Task: estimate the r²SCAN result for interstitial He in YCu4Al8 [I4/mmm].
Answer: binding energy of one added He atom -3.05 eV, volume that one added He atom takes up 11.5 Å³ and change of the cell's net moment with one He atom added 0.00 μB

Q: What does VASP (PBEsol) give for 900 °C-grown GaP + 40% GaAs alloy (anion share 0.4, Be dopant at 10^18.8 atoms/cm³)?
A: The log10 of the holes per cm³ is 18.80, the log10 of the solubility per cm³ is 20.55 and the supersaturation is -0.789 eV.

Task: estimate the r²SCAN+rVV10 result for CaC$_6$ [P6$_3$/mmc] (ISPIN = 1).
Answer: density 2.59 g/cm³, cohesive energy 7.00 eV/atom and states at Fermi level 0.21 per eV per atom

Q: What does r²SCAN+rVV10 give for Mg6MoH12 [R-3]?
A: The energy of formation is -0.2 eV/atom.

Q: What does GGA-PBE give for LiPt$_4$Ga$_3$ [P4/mmm]?
A: The density is 14.10 g/cm³, the cohesive energy is 4.59 eV/atom and the states at Fermi level is 0.24 per eV per atom.

As measured, BiBO3 (P21/c) has a volume of 13.07 Å³/atom (diffraction).
Q: What does r²SCAN+rVV10 give for bismuth orthoborate (BiBO$_3$) [R$\bar{3}$c]?
A: The volume is 13 Å³/atom.

Q: What does HSE06 multiphonon and radiative capture coefficients in Shockley-Read-Hall statistics give for Ba in 6 nm of Ga24In12N36?
A: The log10 of the SRH lifetime is -8.38 s.

Task: estimate the r²SCAN result for Tb2W2Si2C [I4/mmm] (remark: 4f moments left out).
Answer: largest atomic moment 0.05 μB, magnetisation 0.04 T and size of the spin polarisation at Fermi level 11 %